Computed values

crystal; symmetry; system; lab value; theory; result
NaHgBr3; Pnma; -; -; r2SCAN+rVV10; V/N 30.4 Å³/atom
Cu2CdSiS4; Pmn21; -; volume = 19.24 Å³/atom (diffraction); r2SCAN+rVV10; V/N 18.9 Å³/atom
Sc3InS6; I4_1/amd, #141; temperature: 600, bands: hse06, carriers: electrons, doping: 19; -; r2SCAN's bands fitted to HSE06's (with spin-orbit coupling); Eg of the adopted band structure in HSE06 with spin-orbit interaction 1.83 eV
LiMnVO4; Cmcm, #63; -; -; Meep, on r2SCAN+U with the gap of HSE06; "extinction ratio of the wire-grid polariser at a wavelength of 248 nm 14.0 dB; pass-axis transmittance of the wire grid at 248 nm 61 %"
Li4Ni3Ti5O16; P2/m, #10; -; -; r2SCAN+U; heat of formation -2.54 eV per atom
beta-magnesium molybdate; -; -; -; G0W0 from r2SCAN, before the exciton; calculated Eg (G0W0, no excitonic correction) 6.50 eV
CaAg2(011); Imma, #74; -; -; r²SCAN; γ_surf 0.73 J/m^2
Li2(OH)I; Pnma, #62; -; -; HSE06+D3; calculated VBM–CBM gap 5.69 eV